formula & space group & system & functional & volume [Å³ per atom] & experiment \\
\hline
Cu & Fm$\bar{3}$m & pressure: 6 GPa & SCAN & 11.0 & Cu (Fm-3m) at ambient pressure: volume = 11.81 Å³/atom (diffraction) \\
C15 HfZn2 & Fd-3m & - & DFT-PBEsol & 15.8 & volume = 16.34 Å³/atom (diffraction) \\
AlB2-type YB$_{2}$ & - & - & DFT-PBE & 12.1 & volume = 12.12 Å³/atom (diffraction) \\
NiAs-type PtSn & P63/mmc & at 4 GPa & optB88-vdW & 20.8 & PtSn (P63/mmc) at ambient pressure: volume = 19.78 Å³/atom (diffraction) \\
Pt$_{2}$Al$_{3}$ & P$\bar{3}$m1 & biaxially strained by +3% in the (0001) plane & DFT-PBEsol & 16.6 & - \\
rock-salt ZrC & - & - & DFT-r2SCAN & 13.1 & volume = 12.98 Å³/atom (298 K, diffraction) \\
AsAlNSb & R3m & - & DFT-PBEsol & 20.1 & - \\
Cu$_{2}$Al$_{3}$ & P$\bar{3}$m1 & biaxially strained by +1% in the (0001) plane & EAM (force field) & 13.9 & - \\
Mg$_{3}$ZnO$_{4}$ & I4/mmm & biaxially strained by +3.6% in the (001) plane & DFT-PBEsol & 9.9 & - \\
hexagonal Na3P & P63/mmc & +1% biaxial strain in the (0001) plane & PBEsol+D3(BJ) & 21.9 & unstrained Na3P (P63/mmc): volume = 23.32 Å³/atom (165 K, diffraction) \\
CrB-type NiB & - & - & DFT-r2SCAN & 7.9 & volume = 8.02 Å³/atom (diffraction) \\
Zr2Si & I4/mcm & - & DFT-PBEsol & 18.8 & volume = 19.29 Å³/atom (diffraction) \\
Hf$_{2}$CN & P4/mmm & - & DFT (LDA) & 11.6 & - \\
TaPd$_{2}$ & Immm & - & DFT-PBEsol & 15.3 & volume = 15.36 Å³/atom (diffraction) \\
CdHgSeTe & P3m1 & - & rSCAN & 32.5 & - \\
TaWNbRu & F-43m & - & MACE-MPA-0 (machine-learned potential) & 16.4 & - \\
AuCu3-type ScPd$_{3}$ & - & - & DFT-PBEsol & 15.3 & volume = 15.50 Å³/atom (diffraction) \\
ZrMo & Pm$\bar{3}$m & - & PET-OMat-S (machine-learned potential) & 18.6 & - \\
SnGe & F-43m & -1.6% biaxial strain in the (001) plane & DFT-PBE & 29.4 & - \\
HfRuNiSi$_{2}$ & I$\bar{4}$m2 & - & DFT-r2SCAN & 14.3 & - \\
MgHg & Pm$\bar{3}$m & - & DFT-PBEsol & 20.3 & volume = 20.35 Å³/atom (diffraction) \\
Zn$_{2}$STe & P$\bar{4}$m2 & - & r2SCAN+rVV10 & 23.6 & - \\
zinc-blende CdSe & - & biaxially strained by +2.4% in the (111) plane & PET-MAD-S 1.6+D3(BJ) (machine-learned potential) & 29.1 & unstrained CdSe (P63mc): volume = 28.05 Å³/atom (diffraction) \\
WSi$_{3}$C$_{4}$ & P3m1 & - & DFT-r2SCAN & 11.0 & - \\
Ta$_{2}$Si & I4/mcm & biaxially strained by +3% in the (110) plane & DFT-PBE & 16.9 & - \\
Li$_{2}$ZnGe & F$\bar{4}$3m & - & DFT-r2SCAN & 14.3 & volume = 14.28 Å³/atom (diffraction) \\
antiperovskite K$_{3}$AuO & - & pressure: 3 GPa & MACE-MPA-0 (machine-learned potential) & 26.2 & K3AuO (Pm-3m) at ambient pressure: volume = 28.78 Å³/atom (diffraction) \\
graphite (C) & P6$_{3}$/mmc & - & rev-vdW-DF2 & 8.7 & volume = 8.82 Å³/atom (diffraction) \\
CaMg2As2 & P-3m1 & at 4 GPa & PET-OMat-S (machine-learned potential) & 22.1 & CaMg2As2 (P-3m1) at ambient pressure: volume = 23.26 Å³/atom (diffraction) \\
B1 ScSe & - & - & PET-OMAD-S (machine-learned potential) & 19.6 & volume = 20.09 Å³/atom (diffraction) \\
MoTaW$_{2}$ & P4mm & - & DFT-r2SCAN & 16.3 & - \\
Cd$_{3}$Pb & Pm$\bar{3}$m & - & DFT-PBEsol & 23.7 & - \\